compound & space group & case & experiment & method & remark & result \\
\hline
Tl4RuO4 & C2/m & - & - & MACE-MPA-0 (machine-learned potential) & doubtful: it relaxed to a cell whose proportions differ from the given one's by over 8% & lowest optical phonon frequency at Γ (imaginary shown as negative) -71.27 cm^-1 \\
La2Pt3Hg3 & Amm2, No. 38 & (001) in-plane biaxial strain of -2.4% & - & DFT-LDA & - & density of states N(E) averaged over approximately EF ± 0.2 eV 0.497 states/eV per atom \\
U3O8 & P-31m, No. 162 & - & - & r2SCAN meta-GGA & - & maximum local spin moment 0.964 μB \\
PbSnO3 & R-3 & at 10 GPa & PbSnO3 (Fd-3m) at ambient pressure: volume 15.39 Å³/atom (diffraction) & HSE06 hybrid DFT & - & average volume per atom 14.5 Å³ per atom \\
Al4AsP3S8Se8 & C2, No. 5 & - & - & HSE06 hybrid DFT & - & me* 0.81 mₑ \\
CdHg2S2Se & R3m, No. 160 & (0001) in-plane biaxial strain of -0.75% & - & r2SCAN meta-GGA & - & average volume per atom 26.9 Å³ per atom \\
CaZnBiSb & I4/mmm, No. 139 & - & - & GGA-PBEsol & - & B0 43 GPa \\
TiV2Mn & Fm-3m & - & - & MS0 & doubtful: a missing or small moment may come from starting with too little spin, or none & density of states N(E) averaged over approximately EF ± 0.2 eV 1.466 states/eV per atom; mean carrier speed at the Fermi energy 3.398 10⁵ m/s \\
TiTa3Si2C6 & P3m1 & - & - & GGA-PBEsol & - & density of states N(E) averaged over approximately EF ± 0.4 eV 0.263 states/eV per atom \\
LaLiCu2Ni2 & P-3m1, No. 164 & - & - & HSE06 hybrid DFT & - & calculated band gap 0.00 eV \\
Pb2CdS2Se & Imm2, No. 44 & +2.25% [001]/[100] shear strain & - & MACE-MPA-0 (machine-learned potential) & - & E_strain 0.797 meV/atom; tangential stress 0.456 GPa \\
Mo2V2C3 & R3m, No. 160 & - & - & PET-OMAD-S (machine-learned potential) & - & formation energy -0.34 eV/atom \\
Mg7Zn & P-6m2, No. 187 & +1% [1-100] uniaxial strain, lateral dimensions fixed & - & GGA-PBEsol & - & E_strain 0.469 meV/atom; σ_uniaxial (tensile > 0) 0.764 GPa \\
KCaSbCl6 & P312, No. 149 & - & - & GGA-PBEsol & doubtful: two programs disagree under PBEsol & harmonic mean of the directional hole effective masses 5.074 mₑ \\
Lu4CTe3 & Cmmm, No. 65 & - & - & r2SCAN meta-GGA & - & calculated band gap 0.00 eV \\
Ba2CdO3 & Pnma & - & - & HSE06 hybrid DFT & - & calculated minimum direct energy gap 3.458 eV \\